Calculated properties

At the GGA-PBE level, L10 FePt (P4/mmm, no. 123) shows a m_spin(Fe) of 2.97 Bohr magnetons and a m_spin(Pt) of 0.38 Bohr magnetons. Experiment gives it an ordered moment of 2.8 μB (for Fe, by neutron diffraction, on a bulk sample).
According to GGA-PBE, HoFeO3 perovskite (remark: 4f moments left out) has a m_spin(Fe) of 3.53 Bohr magnetons. In the lab, HoFeO3 (Pnma) shows an ordered moment of 4.6 μB (for Fe, neutron diffraction).
According to HSE, double perovskite Cs2NaFeCl6 has a m_spin(Fe) of 4.13 Bohr magnetons. Experimentally, Cs2NaFeCl6 (Fm-3m) has an ordered moment of 3.4 μB (for Fe, 1.5 K, neutron powder diffraction).
According to BEEF-vdW, monoclinic Fe4Al13 has a m_spin(Fe) of 0.00 Bohr magnetons.
According to r2SCAN0, orthorhombic BaFe2Se3 (Pnma, no. 62) has a m_spin(Fe) of 3.56 Bohr magnetons. Experiment gives it an ordered moment of 2.75 μB (for Fe, at 5 K, by neutron diffraction, on a powder).
At the revTPSS level, ferberite (FeWO4) (P2/c) shows a m_spin(Fe) of 3.28 Bohr magnetons. As measured, it has an ordered moment of 4.75 μB (for Fe, 30 K, neutron powder diffraction).
According to HSE06+D3, monoclinic K2FeGe3Se8 (P2_1, no. 4) (remark: D3 may have made this false) has a m_spin(Fe) of 3.46 Bohr magnetons.
At the GGA-PBEsol level, schreibersite (Fe3P) shows a m_spin(Fe) of 2.05 Bohr magnetons. In experiments on Fe3P (I-4), the ordered moment is 1.25 μB (Fe3P type, for Fe, Fe(III) site, neutron diffraction).
According to r2SCANh, Ca2Fe2O5 (Pnma) has a m_spin(Fe) of 3.88 Bohr magnetons. Experiment gives Ca2Fe2O5 (Pnma) an ordered moment of 4.5 μB (for Fe, 4.2 K).
At the revPBE level, B35 FeGe shows a m_spin(Fe) of 1.58 Bohr magnetons. When it is measured, the ordered moment is 1.67 μB (hexagonal, for Fe, 4.2 K).
At the BLYP level, thiospinel FeCr2S4 shows a m_spin(Fe) of 3.04 Bohr magnetons and a m_spin(Cr) of 2.62 Bohr magnetons. In experiments on it, the ordered moment is 3.69 μB (for Fe, at 4 K, by neutron diffraction, on a powder) and the ordered moment is 2.9 μB (for Cr, at 4.2 K, by neutron diffraction, on a powder).
According to LAK, cubic Y3Fe5O12 (Ia-3d, no. 230) has a m_spin(Fe) of 3.94 Bohr magnetons. As measured, it has an ordered moment of 3.75 μB (garnet, for Fe, octahedral (a) site, polarized neutron diffraction).
At the DFT-LDA level, bcc Fe shows a m_spin(Fe) of 2.02 Bohr magnetons. Measurements on it find an ordered moment of 2.2 μB (bcc, for Fe, 0 K, neutron diffraction).
At the rev-vdW-DF2 level, orthorhombic NdFeO3 (Pnma, no. 62) (remark: 4f moments left out) shows a m_spin(Fe) of 3.52 Bohr magnetons. Experiment gives it an ordered moment of 4.6 μB (orthorhombic perovskite, for Fe, neutron diffraction).
According to GGA-PBE, filled skutterudite CaFe4Sb12 has a m_spin(Fe) of 0.61 Bohr magnetons.
According to optB86b-vdW, chalcopyrite AgFeSe2 has a m_spin(Fe) of 3.03 Bohr magnetons.
According to r2SCAN+rVV10, kamiokite (Fe2Mo3O8) has a m_spin(Fe) of 3.52 Bohr magnetons and a m_spin(Mo) of 0.08 Bohr magnetons. Experimentally, it has an ordered moment of 4.61 μB (hexagonal polar, for Fe, 1.7 K, neutron powder diffraction).
According to PBE+D3, triclinic Fe2B2O5 (P-1, no. 2) (remark: D3 may have made this false) has a m_spin(Fe) of 3.36 Bohr magnetons.
At the r2SCAN with its own U and V level, trigonal FeI2 (P-3m1, no. 164) (structure optimized with r2SCAN+rVV10+U) shows a m_spin(Fe) of 3.73 Bohr magnetons. As measured, it has an ordered moment of 3.7 μB (for Fe).
At the r2SCAN+U level, cubic FeCr2O4 (Fd-3m, no. 227) shows a m_spin(Fe) of 3.32 Bohr magnetons and a m_spin(Cr) of 2.45 Bohr magnetons.
At the revTPSS level, PbO-type FeTe shows a m_spin(Fe) of 2.02 Bohr magnetons. When it is measured, the ordered moment is 2 μB (for Fe).
At the PBE0 level, inverse spinel Fe2TiO4 (Imma, no. 74) shows a m_spin(Fe) of 3.44 Bohr magnetons. Experimentally, Fe2TiO4 (phase not stated) has an ordered moment of 4.2 μB (for Fe, 4.2 K).
At the vdW-DF2 level, cubic Fe3Al2Si3O12 (Ia-3d, no. 230) shows a m_spin(Fe) of 3.45 Bohr magnetons.
According to revTPSS, L12 Fe3Pt (Pm-3m) has a m_spin(Fe) of 2.76 Bohr magnetons and a m_spin(Pt) of 0.40 Bohr magnetons. In experiments on it, the ordered moment is 2.7 μB (Cu3Au type, for Fe, 4.2 K, atomically ordered) and the ordered moment is 0.5 μB (ordered fcc, for Pt).